{"compound": "Cl2KPPb2", "space_group": "#187", "method": "PBE", "C13 [GPa]": 18.89, "C33 [GPa]": 61.39, "C44 [GPa]": 14.97}
{"compound": "MnNiP", "space_group": "#189", "system": "(0001)-plane biaxial strain: +0.8%", "method": "PBE", "electronic density of states near the Fermi level (within about 0.2 eV) [states/eV per atom]": 0.673, "spin polarisation of the electronic states near the Fermi level [%]": -56.89, "maximum site-projected spin moment [Bohr magnetons]": 2.340, "energy relative to the unstrained structure [meV per atom]": 1.506, "average of the two in-plane principal stresses (tension taken as positive) [GPa]": 2.237}
{"compound": "hexagonal tungsten carbide", "system": "(0001)-plane biaxial strain: -3%", "method": "PBE", "remark": "without LO-TO splitting", "top zone-centre optical mode [1/cm]": 636}
{"compound": "AsLi2S4Sc", "space_group": "#12", "method": "PBEsol", "electron band mass [m_e]": 0.88}
{"compound": "InGa2AlO6", "space_group": "Cm", "system": "+1.5% biaxial strain in the (001) plane, other dimensions held", "method": "HSE06@PBE", "calculated smallest direct gap [eV]": 3.937}
{"compound": "C2Mo3N2Nb", "space_group": "#6", "system": "(010)-plane biaxial strain: -2.4%", "method": "LDA", "electronic density of states near the Fermi level (within about 0.2 eV) [states/eV per atom]": 0.282, "energy relative to the unstrained structure [meV per atom]": 31.39, "average of the two in-plane principal stresses (tension taken as positive) [GPa]": -20.57}
{"compound": "monazite-type bismuth(III) phosphate", "space_group": "#14", "method": "PBEsol", "average volume per atom [Å3/atom]": 12.3, "observed": "BiPO4 (P21/m): volume 13.44 Å³/atom (diffraction)"}
{"compound": "InTe (indium monotelluride)", "space_group": "#225", "method": "r2SCAN+D3(BJ)", "average volume per atom [Å3/atom]": 29.4, "observed": "volume 29.22 Å³/atom (diffraction)"}
{"compound": "Li2VNbO6", "space_group": "R3", "method": "PBEsol", "enthalpy of formation [eV per atom]": -2.52}
{"compound": "Fe3Au", "space_group": "Pm-3m", "method": "AM05", "ΘD (elastic) [K]": 351.3}
{"compound": "ZnO", "system": "sheet", "method": "r2SCAN", "E_vac − E_VBM [eV]": 4.42}
{"compound": "S4Se3Zn7", "space_group": "#160", "system": "+2.4% equibiaxial strain in (0001), other strain components zero", "method": "optB88-vdW", "energy relative to the unstrained structure [meV per atom]": 11.48, "average of the two in-plane principal stresses (tension taken as positive) [GPa]": 3.357}
{"compound": "NiAs-type NbS", "space_group": "P63/mmc", "system": "+1% biaxial strain in the (0001) plane", "method": "CHGNet 0.3.0 (machine-learned potential)", "energy relative to the unstrained structure [meV per atom]": 1.701, "average of the two in-plane principal stresses (tension taken as positive) [GPa]": 1.386}
{"compound": "La5Pb3", "space_group": "#193", "system": "(0001)-plane biaxial strain: +2.4%", "method": "PET-MAD-S 1.6 (machine-learned potential)", "average volume per atom [Å3/atom]": 35.9}
{"compound": "CN3Ti4", "space_group": "#65", "method": "LDA", "average volume per atom [Å3/atom]": 9.3}
{"compound": "HfZr2GeO8", "space_group": "Pmm2", "method": "SevenNet-l3i5 (machine-learned potential)", "enthalpy of formation [eV per atom]": -2.80}
{"compound": "MgHfO3 (magnesium hafnate)", "space_group": "#161", "method": "PBE", "remark": "doubtful: it includes the strain energy of another functional's geometry", "enthalpy of formation [eV per atom]": -3.14}
{"compound": "As2BGa", "space_group": "#115", "method": "PBE", "density [g cm⁻³]": 5.175, "nearest-neighbor distance averaged over all atoms [angstrom]": 2.236, "lattice parameter a [angstrom]": 3.691, "lattice constant c [angstrom]": 5.425, "average distance from the Ga site to its 4 nearest neighbors [angstrom]": 2.418}
{"compound": "nitratine (sodium nitrate)", "system": "(11-20)-plane biaxial strain: +1.5%", "method": "PET-OMAD-S (machine-learned potential)", "average volume per atom [Å3/atom]": 12.7, "observed": "unstrained NaNO3 (R-3c): volume 12.48 Å³/atom (293 K, diffraction)"}
{"compound": "tetragonal tungsten disilicide", "system": "(001)-plane biaxial strain: -0.8%", "method": "PBE", "average volume per atom [Å3/atom]": 13.5, "observed": "unstrained WSi2 (I4/mmm): volume 13.48 Å³/atom (diffraction)"}
{"compound": "Al2AsP", "space_group": "#156", "system": "(11-20)-plane biaxial strain: -3%", "method": "SevenNet-0 (machine-learned potential)", "energy relative to the unstrained structure [meV per atom]": 16.31, "average of the two in-plane principal stresses (tension taken as positive) [GPa]": -3.871}
{"compound": "AlAsIn2P2", "space_group": "#156", "method": "LDA", "orientationally averaged effective hole mass (harmonic average) [m_e]": 0.136}
{"compound": "ZrC (zirconium monocarbide)", "space_group": "#160", "method": "HSE06", "calculated band gap [eV]": 1.27}
{"compound": "Cs2Na2O5Sb2", "space_group": "#8", "system": "+2% equibiaxial strain in (010), other strain components zero", "method": "PBE", "calculated smallest direct gap [eV]": 2.852}